DFT results

[r2SCAN meta-GGA] hexagonal LuRu₃Si₂ [P6/mmm]: density = 9.43 g/cm³, energy above competing phases = 116 meV/atom, cohesive energy = 6.08 eV/atom, states at Fermi level = 0.59 per eV per atom
[r2SCAN meta-GGA] hexagonal BaPtSb [P6₃/mmc]: net moment = 0.0 μB/atom
[HSE06 hybrid DFT] cubic Pb₂OsBr₆ [Fm3̄m]: calculated least direct gap = 0.24 eV
[r2SCAN+rVV10] trigonal As [P3̄m1]: density = 5.22 g/cm³, energy above competing phases = 216 meV/atom, cohesive energy = 2.85 eV/atom, states at Fermi level = 0.70 per eV per atom; vs measured: As (R-3m): cohesive energy = 3 eV per atom (0 K); As (grey metallic (rhombohedral), R-3m): density = 5.72 g/cm³
[r2SCAN meta-GGA] tetragonal BaMnNiP₂ [P4/nmm]: volume = 20 Å³/atom
[r2SCAN meta-GGA] monoclinic InSBr [P2₁/m]: net moment = 0.0 μB/atom
[r2SCAN meta-GGA] hexagonal EuAuSi [P6̄m2]: density = 9.07 g/cm³, energy above competing phases = 23 meV/atom, cohesive energy = 4.18 eV/atom, states at Fermi level = 1.08 per eV per atom
[DFT (PBE)] LaIrSi [P213]: volume = 22 Å³/atom; vs measured: volume = 21.47 Å³/atom (diffraction)
[r2SCAN+U] CeY2ScO6 [P-1] (remark: the magnetic order is undecided): net moment = 0.1 μB/atom
[r2SCAN meta-GGA] trigonal Li₂TiO₃ [P3₁12]: net moment = 0.0 μB/atom
[DFT (PBE)] monoclinic LaTiNbO₆ [C2]: net moment = 0.0 μB/atom
[r2SCAN+U] trigonal Na₅Fe₄O₉ [P3̄m1] (remark: the magnetic order is undecided): largest atomic moment = 4.03 μB, magnetisation = 0.65 T, size of the spin polarisation at Fermi level = 28 %, lead of parallel spins over the best other order = -1 meV per magnetic atom
[DFT (PBE)] orthorhombic Sr₂MgSb₂ [Cmc2₁]: density = 4.25 g/cm³, energy above competing phases = -39 meV/atom, cohesive energy = 2.96 eV/atom
[r2SCAN meta-GGA] orthorhombic SrCaRhH₅ [Imm2]: volume = 13 Å³/atom
[r2SCAN meta-GGA] orthorhombic CuZnBS₃ [C222₁]: energy of formation = -0.6 eV/atom
[r2SCAN meta-GGA] CaAlSi [Pnma]: calculated band gap = 0.0 eV; vs measured: CaAlSi (P-6m2): band gap = 0 eV (a metal, no gap)
[r2SCAN meta-GGA] monoclinic OsN₂F₄ [C2/m]: net moment = 0.0 μB/atom
[r2SCAN+U] tetragonal Cs₄Co₃O₈ [P4̄] (remark: the magnetic order is undecided): largest atomic moment = 2.68 μB, magnetisation = 0.00 T, size of the spin polarisation at Fermi level = 0.0 %, lead of parallel spins over the best other order = -194 meV per magnetic atom
[r2SCAN+rVV10] tetragonal RbTl₄F₅ [I4/m]: volume = 21 Å³/atom
[r2SCAN meta-GGA] tetragonal LiCu₅O₈ [I4̄m2]: net moment = 0.0 μB/atom
[r2SCAN meta-GGA] monoclinic RbTlBr₃ [C2/m]: density = 5.09 g/cm³, energy above competing phases = 93 meV/atom, cohesive energy = 2.54 eV/atom
[r2SCAN meta-GGA] orthorhombic CoB [Cmcm]: bulk modulus = 318 GPa
[DFT (PBE)] orthorhombic Sr₂PbO₄ [Pbam]: density = 6.55 g/cm³, energy above competing phases = -49 meV/atom, cohesive energy = 4.71 eV/atom
[a learned potential, on a structure that the potential relaxed and DFT didn't] La2AlGe2 [P-3m1]: volume by a learned potential, on a structure that it relaxed and DFT didn't = 28.19 Å³ per atom, formation energy by a learned potential, on a structure that it relaxed and DFT didn't = -0.432 eV per atom, energy above rivals by a learned potential, on a structure that it relaxed and DFT didn't = 409 meV per atom